Calculations on alpha-CsCl (Pm-3m) (biaxially strained by +1.5% in the (001) plane) with revPBE yield an energy relative to the unstrained cell of 2.002 meV/atom and a mean in-plane stress, positive in tension of 0.548 GPa.
With PBE, we obtain for NaCl-type SnS a volume of 25.3 Å³ per atom. When it is measured, the volume is 24.39 Å³/atom (diffraction).
With PBEsol+D3, we obtain for tetragonal LaTeCl (P4/nmm) a volume of 27.3 Å³ per atom.
Calculations on 2H-SiC (biaxially strained by +1.2% in the (10-10) plane) with GFN1-xTB (tight binding) yield a lowest optical phonon at the zone centre (negative if imaginary) of 235.0 cm⁻¹.
With PBE, we obtain for monoclinic Ca5CdO6 (Cm) (+0.75% axial strain in the [100] direction) a mean electron mass of 0.43 electron masses.
With PBEsol, we obtain for orthorhombic TiTaO4 (Cmmm) (biaxially strained by +1% in the (100) plane) a volume of 11.3 Å³ per atom.
With PBE+D3(BJ), we obtain for hexagonal HfSe2 (P63/mmc) a volume of 24.1 Å³ per atom.
Calculations on orthorhombic PdAuSn8 (C222) (+1.6% axial strain in the [010] direction) with PBEsol (remark: doubtful) yield a density of states within about 0.2 eV of the Fermi level of 0.432 states/eV per atom and an energy relative to the unstrained cell of 0.518 meV/atom.
With r2SCAN, we obtain for tetragonal Mn2Fe3PtNi4 (P4mm) a density of states within about 0.2 eV of the Fermi level of 0.656 states/eV per atom, a spin polarisation near the Fermi level of -55.76 % and a largest spin moment on one atom of 3.784 μB.
With PET-OMat-S (machine-learned potential), we obtain for rock-salt YN (remark: without LO-TO splitting) a top optical phonon of 168 cm⁻¹.
Calculations on GeSc4Te7 (P-3m1) with PET-OMAD-S (machine-learned potential) (remark: doubtful: it includes the strain energy of another functional's geometry) yield an energy of formation of -0.99 eV per atom.
With r2SCAN, we obtain for cubic ordered Zn0.25Cd0.75Se (P-43m) a mean electron mass of 0.10 electron masses.
With PBE+D3(BJ), we obtain for cubic BiSb (F-43m) an energy of formation of 0.37 eV per atom.
With PBE+D3(BJ), we obtain for rhombohedral ScB5N6 (R32) (at 0.5 gigapascals) (remark: doubtful) a hole mass (harmonic mean over directions) of 2.728 m_e.
With r2SCAN+rVV10, we obtain for alpha-GeSe (Pnma) (+1.5% uniaxial strain along [001], other dimensions held) a mean electron mass of 0.26 electron masses.
With LDA, we obtain for fcc Co an elastic constant C12 of 210.5 GPa, an elastic constant C44 of 167.9 GPa, a largest spin moment on one atom of 1.651 μB, a Poisson's ratio (Hill average) of 0.300, a longitudinal speed of sound in a polycrystal of 6.595 km/s and a transverse speed of sound in a polycrystal of 3.528 km/s. As measured, it has a C12 of 160 GPa (298 K), a C44 of 92 GPa (298 K) and a Poisson's ratio of 0.337 (β (fcc), 298 K). As measured, Co (P63/mmc) has a longitudinal speed of sound of 5.88 km/s (293 K) and a transverse speed of sound of 3000 m/s. As measured, Co (cubic close-packed (fcc), nanocrystalline, Fm-3m) has an ordered moment of 1.8 μB (film, 21.6 nm, for Co, 300 K, SQUID magnetometry).
With AM05, we obtain for trigonal MgNiO2 (P3m1) (at the lattice parameters of FeNiO2) a net moment of 0.50 μB per atom.
Calculations on monoclinic ordered Cd0.5Zn0.5MnSe2 (Pm) (biaxially strained by +1.5% in the (100) plane) with PBE yield a volume of 26.1 Å³ per atom.
With PBEsol, we obtain for cubic FePt (Pm-3m) (remark: not the ground state) a net moment of 1.71 μB per atom. Measurements on FePt (L1_0, P4/mmm) find a saturation moment per atom of 1.7 μB (approximate value, magnetometry).
Calculations on PtNi5 (Pmmm) (-3% uniaxial strain along [001]) with SCAN yield a density of states within about 0.2 eV of the Fermi level of 1.151 states/eV per atom, a spin polarisation near the Fermi level of -71.64 % and a largest spin moment on one atom of 0.849 μB.
With r2SCAN, we obtain for orthorhombic CaMgMn2Bi4 (Pmm2) a largest spin moment on one atom of 4.166 μB.
With rSCAN, we obtain for tetragonal Mg2PbPBr3 (P4/mmm) a density of states within about 0.2 eV of the Fermi level of 0.083 states/eV per atom.
Calculations on paraelectric LiNbO3 (R-3c) (biaxially strained by -1.5% in the (11-20) plane) with PET-OMAD-S (machine-learned potential) yield an energy relative to the unstrained cell of 4.570 meV/atom and a mean in-plane stress, positive in tension of -4.704 GPa.
Calculations on orthorhombic ZrNiSi2 (Pmn21) (biaxially strained by +1.5% in the (100) plane, cell otherwise fixed) with PBEsol yield a density of states within about 0.2 eV of the Fermi level of 0.295 states/eV per atom, an energy relative to the unstrained cell of 6.496 meV/atom and a mean in-plane stress, positive in tension of 4.823 GPa.